Computed values

At the LDA level, WC-type RuB (4.5 GPa) shows a density of states within about 0.2 eV of the Fermi level of 0.259 states/eV per atom and a mean Fermi velocity of 6.944 10⁵ m/s.
According to LDA (VWN), orthorhombic FeB (space group #62) (ferromagnetic order) has a density of states within about 0.2 eV of the Fermi level of 0.820 states/eV per atom, a spin polarisation near the Fermi level of -78.27 % and a largest spin moment on one atom of 1.124 μB. In experiments on FeB (Pnma), the ordered moment is 1.1 μB (for Fe, 4 K, magnetisation).
According to HSE06, Ca4BiTe2Br (space group P2) has a formation energy of -1.63 eV/atom.
At the HSE06+D3(BJ) level, trigonal HfZr2S6 (space group #162) shows a computed band gap of 1.71 eV.
According to TPSSh, hexagonal BTe3O3F15 (space group #176) (ε_biax = -1.5% in the (0001) plane) has a computed band gap of 5.80 eV.
At the r2SCAN level, rhombohedral In3Al4P4As3 (space group #160) shows a volume of 23.7 Å³/atom.
According to r2SCAN, Heusler FeCo2Ge (space group #225) (ε_biax = +2% in the (001) plane) has a volume of 11.8 Å³/atom.
According to optB88-vdW, tetragonal Rb2TeCl4Br2 (space group #139) has a formation energy of -1.46 eV/atom.